Within hybrid DFT (HSE06), MgCdBe2Te4 (I-42m) is found to have a calculated direct band gap of 2.92 eV.
Experiment gives CaMg2N2 (P-3m1) a band gap of 3.2 eV (trigonal P-3m1, powder, 300 K, diffuse reflectance). CaMg2N2 (P-3m1) was studied in r2SCANh, where its calculated direct band gap equals 3.42 eV, its calculated density equals 2.98 g cm⁻³ and its E_hull (compound itself excluded from the hull) equals -51 meV per atom.
Rb2NaLaSb2 (P-4m2) was studied in hybrid DFT (HSE06), where its calculated direct band gap equals 1.89 eV.
Cs2RbPbF6 (Fm-3m) was studied in DFT (r2SCAN), where its calculated direct band gap equals 0.67 eV.
SrLaAlO4 (Cmcm) was studied in hybrid DFT (HSE06), where its calculated direct band gap equals 4.60 eV.
Within hybrid DFT (HSE06), K4CdZnS4 (Pccm) is found to have a calculated direct band gap of 3.50 eV.
Within hybrid DFT (HSE06), K3Si5B11 (Cm) is found to have a calculated direct band gap of 3.05 eV.
Ba2MgTeO6 (Fm-3m) was studied in hybrid DFT (HSE06), where its calculated direct band gap equals 4.09 eV.
PdCl2 (Imma) was studied in hybrid DFT (HSE06), where its calculated direct band gap equals 2.57 eV.
Ba2BC2N2(CN) (Cm) was studied in DFT (r2SCAN), where its calculated direct band gap equals 1.79 eV.
Within hybrid DFT (HSE06), SrI2 (Pnma) is found to have a calculated direct band gap of 4.77 eV.
Within r2SCAN+U+rVV10, K2MoCl6 (P4/mnc) is found to have a calculated direct band gap of 1.33 eV.